- Hf2GeO6 in P-3m1: r2SCAN meta-GGA hole mass (harmonic mean over directions) 0.998 m_e
- cubic Cd2Ta2O7 (cadmium pyrotantalate) in #227: DFT (PBEsol) formation energy -2.29 eV/atom
- tetragonal TiZrBa2O6 in #123: GW (G0W0 from PBE) computed band gap 3.68 eV [observed: TiZrBa2O6 (alloy, Pm-3m): band gap = 3.3 eV (diffuse reflectance)]
- orthorhombic Cu2TaZr in #51: PET-OMat-S (machine-learned potential) shear modulus (Hill average) 37.98 GPa, Young's modulus (Hill average) 104.6 GPa